| Compound | Space group | Case | Method | Remark | Result | experiment |
|---|---|---|---|---|---|---|
| La2FeAlO6 | P4/mmm | - | SCAN | - | total magnetic moment per atom 0.4 Bohr magnetons per atom | - |
| MoReS4 | P-6m2 | - | SCAN | doubtful: it includes the strain energy of another functional's geometry | heat of formation -0.6 eV atom⁻¹ | - |
| GeSiTi | C2/c | (001) plane strained biaxially by -1.6% | PET-MAD-S 1.6 (machine-learned potential) | - | E_strain 5.407 meV atom⁻¹; avg. in-plane stress (+ = tension) -3.856 GPa | - |
| Cd2S3Se2Zn3 | R3m | - | Stillinger-Weber (force field) | without LO-TO splitting | top zone-centre optical mode 445 1/cm | - |
| BaF6W | Fm-3m | - | DFT (PBE) | - | heat of formation -2.9 eV atom⁻¹ | - |
| NaSSbTe | Pmm2 | P = 6 GPa | PBE+D3(BJ) | doubtful | DOS within ~0.4 eV of EF 0.227 states/eV per atom | - |
| Fe5La | P6/mmm | - | vdW-DF-C09 | - | total magnetic moment per atom 1.6 Bohr magnetons per atom | - |
| Li2PbIn | P4/mmm | P4/mmm order with 67% unlike pairs | DFT (PBE) | - | V/N 21 Å^3/atom | - |
| Ge6Se7Sn2Te | Pm | - | DFT-LDA | - | V/N 23 Å^3/atom | - |
| Si2TaTi | P-6m2 | -1.2% strain applied along the [001] axis | DFT (PBE) | - | DOS within ~0.2 eV of EF 0.466 states/eV per atom; ⟨vF⟩ 6.065 10⁵ m/s | - |
| ilmenite magnesium titanate | - | - | r2SCAN meta-GGA | - | static εr 18 | static permittivity = 17 |
| SnPbGe2 | P-4m2 | -0.5% biaxial strain in the (110) plane | DFT (PBEsol) | - | V/N 30 Å^3/atom | - |
| Fe10NaP10Sr4 | I4/m | - | DFT (PBE) | - | maximum atom-resolved spin moment 0.000 μB | - |
| rhombohedral lithium niobate | R3c | (11-20) plane strained biaxially by +1.5% | DFT (PBEsol) | - | V/N 11 Å^3/atom | unstrained LiNbO3 (R3c): volume = 10.62 Å³/atom (293 K, diffraction) |
| lead titanate | Imma | - | WC | - | calculated lowest direct bandgap 1.546 eV | - |
| ordered Sr0.5Ca0.5O | P-6m2 | - | MACE-MPA-0 (machine-learned potential) | - | heat of formation -2.9 eV atom⁻¹ | - |
| Zr4PtZn | C2/m | - | DFT (PBEsol) | - | heat of formation -0.5 eV atom⁻¹ | - |
| In3Al3N2As4 | P3m1 | - | DFT (PBEsol) | - | heat of formation -0.1 eV atom⁻¹ | - |
| ordered Mg0.5Zn0.5O | P4/mmm | +3% [110] uniaxial strain, lateral dimensions fixed | HSE06@PBE | - | calculated bandgap energy 3.2 eV | Mg0.5Zn0.5O (alloy): band gap = 4.5 eV (film, metastable solid solution) |
| NaCuCl2 | P3m1 | - | PBE+SOC | - | heat of formation -1.1 eV atom⁻¹ | - |
| BrCl2Rb3 | P-6m2 | -2.4% strain applied along the [0001] axis | DFT (PBE) | - | strain averaged over the two transverse directions 0.656 % | - |
| cristobalite-like boron phosphate | - | (001) plane strained biaxially by +0.8% | HSE06@PBE | - | calculated lowest direct bandgap 9.547 eV | - |
| InNiPt2 | C2/m | - | PET-OMat-S (machine-learned potential) | - | Voigt–Reuss–Hill shear modulus 36.57 GPa; E_Hill 102.1 GPa; Hill-averaged Poisson ratio 0.396; vL (polycrystal) 3.776 km/s; polycrystalline transverse sound velocity 1.566 km/s; elastic Debye temperature θD 210.7 K | - |
| Mg6SeTe5 | Cmmm | - | PET-MAD-S 1.6 (machine-learned potential) | - | compression modulus 46 GPa | - |
| MoSSe | - | 2D form | DFT-LDA | - | calculated bandgap energy 1.7 eV | - |
| ordered KCl0.5Br0.5 | R-3m | -3% (0001) biaxial strain, out-of-plane dimension fixed | PBE0@PBE | - | calculated lowest direct bandgap 6.765 eV | - |
| As2Bi2GeI2 | R-3m | - | r²SCAN+rVV10 | doubtful: the gap is so narrow that the bands may be inverted | mh* (harmonic average over directions) 0.038 m₀ | - |
| S3SeTaW | P3m1 | - | SevenNet-l3i5 (machine-learned potential) | doubtful: it includes the strain energy of another functional's geometry | heat of formation -0.8 eV atom⁻¹ | - |
| AlCoNbRu | P4mm | -2.4% (001) biaxial strain, out-of-plane dimension fixed | DFT (PBEsol) | - | lowest zone-center optical phonon frequency (negative if imaginary) 178.8 1/cm | - |
| NbO4W | Cmmm | -0.8% strain applied along the [100] axis | r2SCAN meta-GGA | doubtful: the average over energy may be far from the value at the Fermi level itself, and can even change the other way | DOS within ~0.2 eV of EF 0.479 states/eV per atom | - |
| molybdenum phosphide | P-6m2 | (10-10) plane strained biaxially by +1% | DFT (PBE) | - | lowest zone-center optical phonon frequency (negative if imaginary) 381.3 1/cm | - |
| BaHfO6SrTi | P4/mmm | - | DFT (PBEsol) | - | V/N 13 Å^3/atom | - |